Calculated properties

| formula | space group | case | method | remark | result | expt. |
|---|---|---|---|---|---|---|
| Li4Ti3Cr2O12 | P-1 | - | PBE+U | - | largest atomic spin magnetic moment 2.170 μ_B | - |
| SiVP3 | Pnma | - | PBE | - | largest atomic spin magnetic moment 1.740 μ_B | - |
| ZrVSe2Te2 | - | freestanding sheet | PBEsol | doubtful | largest atomic spin magnetic moment 1.274 μ_B | - |
| LiFeF4 | I4_1/amd | at 7.5 GPa | mBJ | not the ground state | largest atomic spin magnetic moment 4.317 μ_B | - |
| NiIBr | - | freestanding sheet, +4% biaxial strain in its plane | PBEsol | - | largest atomic spin magnetic moment 1.272 μ_B; strain energy Es 22.76 meV/atom; average in-plane stress (tensile positive) 2.113 N/m | - |
| CoCrS2Br2 | - | freestanding sheet | PBE | - | largest atomic spin magnetic moment 2.659 μ_B | - |
| PdCo | P-3m1 | - | PBE | not the ground state | largest atomic spin magnetic moment 1.870 μ_B | PdCo (alloy, Fm-3m): ordered moment 2 μB (for Co, neutron diffuse scattering) |
| Na3MnCPO7 | P2_1/m | - | PBE0 | - | largest atomic spin magnetic moment 4.596 μ_B | - |